Calculated properties

| formula | space group | case | functional | remark | result | experiment |
|---|---|---|---|---|---|---|
| ordered Zn0.25Cd0.75Se | I-42m, No. 121 | two-dimensional crystal, 1-layer | PBE+D3(BJ) | - | ionization energy 6.1 eV | - |
| NbTaO5(010) | Cm, No. 8 | slab thickness = 9.6 Å | DFT-PBE | - | ionization energy 6.1 eV | - |
| Ti3Sr2BaO9 | P4/mmm, No. 123 | neutral strontium vacancy defect, 30-atom simulation cell | DFT (r2SCAN) | doubtful: the cell's symmetry or starting geometry may have kept it from a lower structure | mean outward shift of the defect site's first shell of neighbours 0.046 Å; largest shift of a host atom 0.100 Å | - |
| ordered GeS0.5Se0.5 | Pmn2_1, No. 31 | arsenic at the sulfur position, dopant: As, 12.5% | DFT (r2SCAN) | - | calculated widest gap near the Fermi level 0.953 eV; calculated gap between filled and empty levels 0.000 eV | undoped GeS0.5Se0.5 (alloy, Pnma): band gap 1.38 eV (polarised absorption and photoreflectance) |
| Zr3Si3N8 | R3, No. 146 | neutral nitrogen vacancy defect (next to 3 Si), 28-atom cell, chemical potentials of the pure elements | DFT (r2SCAN) | doubtful: it includes the strain energy of another functional's geometry | formation energy 5.2 eV | - |
| In2NP(11-20) | P3m1, No. 156 | slab thickness = 9.5 Å | PET-OMAD-S (machine-learned potential) | - | surface energy 0.5 J/m² | - |
| MgCdPI | P3m1 | S substituting for P, under -1% of biaxial strain in the (0001) plane (on the ordered crystal's own axes), 1 in 9 | MACE-MPA-0 (machine-learned potential) | - | substitution energy -1.3 eV | - |
| moissanite-6H (silicon carbide) | - | phosphorus at the silicon position (site 3 of 3), 1 out of 24 | DFT-PBEsol | - | lattice constant a 3.078 Å; lattice constant c 15.07 Å; mean distance from the doped site to its 4 nearest neighbours 1.832 Å; change in volume per atom -0.455 % | - |
| hcp copper | P6_3/mmc, No. 194 | neutral native copper interstitial, 36-atom simulation cell | DFT-PBEsol | - | largest shift of a host atom 1.203 Å | - |
| barium zinc oxysulfide(100) | Cmcm, No. 63 | slab thickness = 5.9 Å | optB88-vdW | - | ionization energy 4.4 eV | - |
| Co | Fm-3m | (111) surface, 8.0 Å film | revPBE | - | work function 4.6 eV | Co (fcc, Fm-3m): work function 5 eV |
| ordered SnS0.5Se1.5 | P2_1/m, No. 11 | two-dimensional crystal, N = 2 layers | r²SCAN+D3(BJ) | - | ionization energy 6.3 eV | - |